Calculated properties

* TaRhZn2 (space group P4mm): MS1 electronic density of states near the Fermi level (within about 0.4 eV) 0.452 states/eV per atom
* Ga5NPAs3 (space group Imm2): DFT-HSE06 V/N 19.7 A^3/atom
* Y3Sc3In2N8 (space group P2/m): WC electron band mass 0.27 m_0
* Ag3Sn, (100) film, ~9 Å slab cut parallel to {11-20} of the hexagonal parent structure, with Pd occupying the outermost Ag sites: N12 (remark: doubtful) electronic density of states near the Fermi level (within about 0.2 eV) 0.372 states/eV per atom
* LiZrNiIn (space group F-43m), neutral Ni antisite on the In site, vs. pure elements, 32 atoms/cell: DFT (LDA) (remark: doubtful: it includes the strain energy of another functional's geometry) ΔEf 3.05 eV
* CoNiCuAl2 (space group P3m1), (11-20) surface, 7.8 Å film: DFT (LDA) electronic density of states near the Fermi level (within about 0.2 eV) 0.692 states/eV per atom
* Zr4C3O (space group Cmmm): DFT-r2SCAN electronic density of states near the Fermi level (within about 0.4 eV) 0.244 states/eV per atom
* RuTlOCl4, substitutional Se on the Cl site in a sheet, 1/16 substitution: DFT-PBEsol (remark: doubtful) WF 6.35 eV
* Mg2PdSn2 (space group I41/amd): MACE-MPA-0 (machine-learned potential) ΔHf -0.40 eV per atom
* TiTaW (space group P3m1), (11-20) facet, film 4.5 angstroms in thickness: vdW-DF (remark: doubtful: it includes the strain energy of another functional's geometry) E_surf 2.39 J/m2
* TaMo4CN4 (space group P3m1), substitutional Cr on the Mo site (site 1 of 4), Cr doping level: 25%: DFT-PBEsol lattice parameter a 2.852 Å, cell length c 13.81 Å, mean distance between the dopant and its 6 nearest neighbours 2.079 Å, atomic volume change ΔΩ/Ω0 -3.600 %
* AlB4N4As (space group I-4m2), neutral Al-on-As antisite, 50-atom cell, from the pure elements: PET-OMat-S (machine-learned potential) ΔEf -1.68 eV
* VIr5 (space group Cmmm): DFT-HSE06 calculated E_gap 0.00 eV
* Ca2Ga3Al (space group Cm), (010) facet, film 4.5 angstroms in thickness: DFT-HSE06 WF 3.78 eV
* RbKMg2H6 (space group P4/mmm), Cs substituting for K, 1 in 4: optB86b-vdW (remark: doubtful: it includes the strain energy of another functional's geometry) energy of substitution 0.36 eV
* ZnAl4As4Se (space group R3m), (11-20) facet, film 8.0 angstroms in thickness: sX-LDA conduction band minimum below the vacuum level 4.25 eV
* Sc5SnBi4 (space group I4/m), (001) facet, film 8.9 angstroms in thickness: DFT-PBEsol electronic density of states near the Fermi level (within about 0.2 eV) 0.481 states/eV per atom
* CaAl2O4 (space group P2_1/m), substitutional Pt on the Al site (site 2 of 2), Pt doping level: 25%: DFT-HSE06 calculated largest energy gap near the Fermi level 1.490 eV, calculated electronic gap between occupied and empty levels 0.000 eV
* CaScTaIr2 (space group I-4m2), (100) facet, film 8.7 angstroms in thickness: DFT-HSE06 electronic density of states near the Fermi level (within about 0.2 eV) 0.668 states/eV per atom
* AlVO4 (space group Fd-3m): DFT-r2SCAN ΔHf -2.74 eV per atom
* Ni8Au (space group I4/mmm): DFT-PBEsol electronic density of states near the Fermi level (within about 0.4 eV) 1.500 states/eV per atom, spin polarization around the Fermi energy -64.97 %, polycrystalline shear modulus in the Voigt-Reuss-Hill approximation 90.42 GPa, VRH-averaged elastic modulus E 238.7 GPa, stiffness matrix element C11 358.1 GPa, stiffness matrix element C12 119.9 GPa
* YAlO3 (space group Pnma), La substituting for Y, 1 in 8: DFT-HSE06 energy of substitution 0.64 eV
* Al2Si2O7 (space group P2_1/c), (010) facet, film 4.7 angstroms in thickness: MS0 calculated E_gap 4.58 eV
* HfNiP (space group P63/mmc), (11-20) surface, 3.7 Å film: DFT-PBEsol E_surf 2.23 J/m2
* Mn2Pt5Zn (space group Pbam), (100) surface, 5.4 Å film: DFT-r2SCAN magnetic moment 1.14 μ_B/atom
* LiInSe2 (space group I4_1/amd): DFT-r2SCAN calculated largest energy gap near the Fermi level 0.780 eV, calculated electronic gap between occupied and empty levels 0.780 eV; vs experimental value: LiInSe2 (Pna21): band gap = 2.83 eV (300 K, UV-vis-NIR transmission)
* In6AlSb7 (space group Cm), substitutional Sn on the In site (site 4 of 6), 1/18 substitution: DFT-HSE06 (remark: doubtful: it includes the strain energy of another functional's geometry) energy of substitution 1.11 eV
* Mg3TiNi4 (space group P4/mmm), (110) facet, film 6.3 angstroms in thickness: PET-OMat-S (machine-learned potential) E_surf 1.40 J/m2
* W2MoVSe8 (space group Pmm2), neutral W vacancy defect (site 2 of 2), periodic cell with 24 atoms: rev-vdW-DF2 electronic density of states near the Fermi level (within about 0.4 eV) 0.649 states/eV per atom
* SiGe (space group R3), substitutional Co on the Si site (site 3 of 4), 1/24 substitution: DFT (LDA) (remark: doubtful: the moment doesn't fit the electron count, so bands are partly filled on this k-mesh) net spin magnetic moment per cell 0.750 Bohr magnetons, maximum spin magnetic moment on a single atom 0.591 Bohr magnetons
* CsK2NaAu2As2 (space group Pm): PBE0 calculated E_gap 1.75 eV
* Pd8Zn2As (space group Immm), neutral Zn antisite on the Pd site (next to 8 Pd and 4 Zn), periodic cell with 33 atoms: DFT-HSE06 electronic density of states near the Fermi level (within about 0.4 eV) 0.265 states/eV per atom